DFT results

r²SCAN+rVV10 run on CsYCdSe3 in Cmcm finished: volume = 31.1 Å³ per atom [measured: volume 30.91 Å³/atom (153 K, diffraction)]